Computed values

## hexagonal Cd3Ti4 (P6/mmm)
PBEsol+SOC results
computed band gap: 0.00 eV

## orthorhombic VTiZr4Hf2N4 (Imm2)
DFT-HSE06 results
volume: 14.6 Å³ per atom

## orthorhombic Sc4As3S (Cmmm), +2% biaxial strain in the (001) plane, other dimensions held
HISS results
density of states within about 0.2 eV of the Fermi level: 0.207 states/eV per atom
energy relative to the unstrained cell: 11.36 meV/atom
mean in-plane stress, positive in tension: 4.420 GPa

## RhAuCuZn (Pmmm)
rMS-RPBEl results
formation energy: -0.20 eV per atom

## In2GaAl3P6 (P31m)
DFT-PBEsol results
volume: 21.9 Å³ per atom

## InGa2BN4 (R3m)
SevenNet-l3i5 (machine-learned potential) results
formation energy: -0.16 eV per atom

## orthorhombic Be3CdTe4 (Pmm2)
DFT-PBEsol results
bulk modulus: 54 GPa

## Cu2ZnI4 (I-42m)
r2SCAN+D3(BJ) results
volume: 30.4 Å³ per atom

## monoclinic MoCs2O2S2 (C2/c)
DFT-r2SCAN results
volume: 29.1 Å³ per atom

## hexagonal Zn5Pd (P-62m)
r2SCAN+D3(BJ)-ATM results
formation energy: -0.25 eV per atom

## cubic AgPdY2 (Fm-3m)
vdW-DF2 results
formation energy: -0.67 eV per atom

## monoclinic TeS2 (C2), +2.4% biaxial strain in the (100) plane
DFT (LDA) results
computed smallest direct gap: 1.030 eV

## tetragonal ZnHf2 (I4/mmm)
DFT (LDA) results
density of states within about 0.2 eV of the Fermi level: 0.812 states/eV per atom
mean Fermi velocity: 3.811 10⁵ m/s

## CsKWO2F4 (Cm), -1.5% biaxial strain in the (001) plane
RS-DDH results
computed smallest direct gap: 6.669 eV

## monoclinic AlY2Si2 (C2/m)
DFT-PBEsol results
volume: 19.8 Å³ per atom
observed: AlY2Si2 (Immm): volume 20.17 Å³/atom (diffraction)

## hexagonal InMo4C2As (P-6m2)
DFT-PBEsol results
remark: without LO-TO splitting
highest zone-center phonon frequency: 629 cm⁻¹

## Mo3Rh2Co (P-6m2)
DFT (LDA) results
net magnetic moment: 0.06 μB per atom

## monoclinic AuAgBa2Sb2 (Pc), +1% uniaxial strain along [100], other dimensions held
DFT-PBEsol results
energy relative to the unstrained cell: 0.693 meV/atom
uniaxial stress, positive in tension: 0.720 GPa

## rhombohedral ordered In0.8Al0.2N (R3m), -3% uniaxial strain along [1-100]
DFT-HSE06 results
volume: 14.3 Å³ per atom

## tetragonal Cu2NiPt (I-4m2)
r2SCAN+rVV10 results
formation energy: -0.06 eV per atom

## W2Rh3Zn (P4/mmm)
DFT-r2SCAN results
resistivity times mean free path, ρλ (along c): 10.66 10⁻¹⁶ Ω m²

## wurtzite MgSe (P63mc), +1.5% biaxial strain in the (11-20) plane, other dimensions held
DFT-HSE06 results
computed band gap: 3.53 eV
observed: unstrained MgSe (zinc blende, F-43m): band gap 4.05 eV (300 K)

## SrYAl4 (I-4m2)
optB88-vdW results
computed band gap: 0.00 eV

## NaSrP (R-3m)
DFT-r2SCAN results
remark: doubtful
hole mass (harmonic mean over directions): 0.698 m_e

## Ti4GaO2S (P-6m2)
r2SCAN+rVV10 results
volume: 12.3 Å³ per atom

## AgZn2InO4 (I-42m)
DFT-PBEsol results
shear modulus (Hill average): 7.06 GPa
Young's modulus (Hill average): 20.77 GPa
elastic constant C11: 128.8 GPa
elastic constant C12: 113.0 GPa
elastic constant C13: 117.9 GPa
elastic constant C33: 157.4 GPa

## rock-salt SrS (Fm-3m)
PBE0-1/3 results
computed band gap: 4.65 eV
observed: band gap 4.1 eV (298 K)

## trigonal Al5GaPAs5 (P3m1), +2.4% biaxial strain in the (0001) plane, other dimensions held
DFT-PBEsol results
lowest optical phonon at the zone centre (negative if imaginary): 42.44 cm⁻¹

## rhombohedral BiGaCdSe (R3m)
DFT-PBEsol results
lowest optical phonon at the zone centre (negative if imaginary): 32.01 cm⁻¹

## LiYPdSi (F-43m)
AM05 results
remark: without LO-TO splitting
highest zone-center phonon frequency: 385 cm⁻¹

## BaBePH (P3m1)
SCAN+rVV10 results
volume: 17.2 Å³ per atom

## rhombohedral Zn3Hg2Mg2Te7 (R3m)
DFT-PBEsol results
lowest optical phonon at the zone centre (negative if imaginary): 14.26 cm⁻¹